{"compound": "orthorhombic aluminium arsenate", "space_group": "Pbcn", "method": "DFT (r2SCAN)", "volume [Å³/atom]": 8.7, "experiment": "AlAsO4 (P3121): volume 13.63 Å³/atom (293 K, diffraction)"}